Calculated properties

## orthorhombic Sr$_2$ZrSnO$_6$ (space group Amm2, #38)
rigid-ion Morse (force field) results
remark: doubtful; without LO-TO splitting
maximum zone-center phonon frequency (no LO-TO splitting): 918 cm-1

## trigonal ordered Cd$_{0.5}$Zn$_{0.5}$S$_{0.5}$Se$_{0.5}$ (space group P3m1, #156)
r²SCAN results
remark: without LO-TO splitting
maximum zone-center phonon frequency (no LO-TO splitting): 324 cm-1

## trigonal Ga$_6$N$_5$P (space group P3m1, #156)
PET-OMat-S (machine-learned potential) results
remark: without LO-TO splitting
maximum zone-center phonon frequency (no LO-TO splitting): 673 cm-1

## HfCoSi2 (space group Pmmm)
GGA-PBEsol results
remark: without LO-TO splitting
maximum zone-center phonon frequency (no LO-TO splitting): 369 cm-1

## trigonal ordered InP$_{0.5}$Sb$_{0.5}$ (space group P3m1, #156), uniaxial strain ∥ [0001]: +1.5%, transverse dimensions constant
GGA-PBE results
remark: without LO-TO splitting
maximum zone-center phonon frequency (no LO-TO splitting): 269 cm-1

## rhombohedral ordered Ge$_{0.25}$Si$_{0.75}$ (space group R3m, #160), +2% (0001) biaxial strain, out-of-plane dimension fixed
GFN1-xTB (tight binding) results
remark: without LO-TO splitting
maximum zone-center phonon frequency (no LO-TO splitting): 402 cm-1
expt.: Ge0.25Si0.75 (diamond-type random alloy, Fd-3m): highest zone-centre phonon = 502 cm⁻¹ (film, 300 K, Raman scattering)

## TiW (space group Cmmm), +2% biaxial strain in the (001) plane, other dimensions held
PET-OMat-S (machine-learned potential) results
remark: without LO-TO splitting
maximum zone-center phonon frequency (no LO-TO splitting): 203 cm-1

## Pd3Fe (space group C2/m)
MACE-MPA-0 (machine-learned potential) results
remark: without LO-TO splitting
maximum zone-center phonon frequency (no LO-TO splitting): 220 cm-1